Calculated properties

MnNi2Pt (P4/mmm) by DFT-r2SCAN -> maximum local magnetic moment 3.73 μ_B, spontaneous magnetization 1.26 T, absolute spin polarisation at the Fermi level 16 %, E(lowest non-FM order) − E(FM) 74 meV per magnetic atom
W3MoSe8 (P-6m2) by r2SCAN+rVV10 -> mass per unit volume 8.54 g/cm3, energy above the lowest-energy combination of other phases 1 meV atom⁻¹, cohesive energy of the solid 5.03 eV per atom
K2NaAsSeS3 (Cm) by DFT-r2SCAN -> modulus of rigidity 9 GPa, modulus of elasticity in tension 22 GPa
Ho8Bi3O8Te (P-3m1) by DFT-r2SCAN -> CIELAB a* − b* 1.0
NiV2O6 (C2/m) by Meep, on r2SCAN with the gap of HSE06 -> extinction ratio of the wire-grid polariser at a wavelength of 193 nm 35.3 dB, optical transmission through the wire-grid polarizer (WGP) at 193 nm 26 %
Sr2AuSb (Fm-3m) by Meep, on r2SCAN with the gap of HSE06 -> WGP extinction ratio at λ = 365 nm 20.0 dB, TM transmittance of the wire grid at 365 nm 64 %
Ba3MgTe2S3 (P6_3/m), temperature: 600, bands: hse06, carriers: electrons, doping: 19 by strained cells' stresses (r2SCAN+rVV10) -> longitudinal elastic constant supplied to AMSET 52 GPa
ZrMoTe2S2 (P-3m1), temperature: 300, bands: hse06, doping: 20 by Boltzmann transport at a constant relaxation time (r2SCAN's bands fitted to HSE06's, with spin-orbit coupling) -> Seebeck coefficient at 300 K and an electron concentration of 10²⁰ cm⁻³ in the constant relaxation time approximation -109 μV/K, conductivity effective mass at an electron concentration of 10²⁰ cm⁻³ and 300 K 0.70 m_e, Fermi surface complexity factor at 300 K for an electron concentration of 10²⁰ cm⁻³ 3.0, power factor S²σ at optimal electron doping at 300 K for a relaxation time of 10 fs 8.7 μW/(cm K²), best-axis power factor S²σ at optimal electron doping at 300 K for a relaxation time of 10 fs 13.0 μW/(cm K²), n-type power factor anisotropy at 300 K (best-axis peak over worst-axis value at the same doping) 1000
α-SnS (Pnma), temperature: 600, bands: hse06, carriers: holes, doping: 19 by strained cells' levels (r2SCAN, without spin-orbit coupling) -> hole deformation potential Ξh 4.9 eV
Cu2Ta4O11 (C2/c) by r2SCAN+U -> modulus of rigidity 48 GPa, modulus of elasticity in tension 134 GPa
SrFe2O4 (Pnma) by r2SCAN+U -> volume per atom 11.4 Å^3/atom; vs experiment: SrFe2O4 (P21/c): volume 14.32 Å³/atom (diffraction)
BaMn2VO4(AsO4) (I-42d) by r2SCAN+U -> mass per unit volume 4.84 g/cm3, energy above the lowest-energy combination of other phases -6 meV atom⁻¹
Rb3ReO5 (P21) by DFT-r2SCAN -> modulus of rigidity 11 GPa, modulus of elasticity in tension 29 GPa
Tb2Hf2O7 pyrochlore(111) by DFT-r2SCAN (remark: may be polar) -> surface energy 1.64 J/m²
AuAlGeTe4 (I-4), temperature: 600, bands: hse06, carriers: holes, doping: 19 by AMSET without the carriers' screening of phonons (r2SCAN's bands fitted to HSE06's, with spin-orbit coupling) -> S (AMSET, p = 10¹⁹ cm⁻³, T = 600 K) 250 μV/K, maximum p-type power factor at 600 K from AMSET 17.1 μW/(cm K²), doping-optimised p-type AMSET power factor along the most favourable axis at 600 K 18.0 μW/(cm K²), ratio of the maximum p-type power factor along the best axis to the worst-axis power factor at the same carrier concentration (AMSET, 600 K) 1.1, peak p-type ZT at 600 K with an assumed lattice thermal conductivity 0.55
WAs2Te2 (P3m1) by r2SCAN+rVV10 -> volume per atom 25.9 Å^3/atom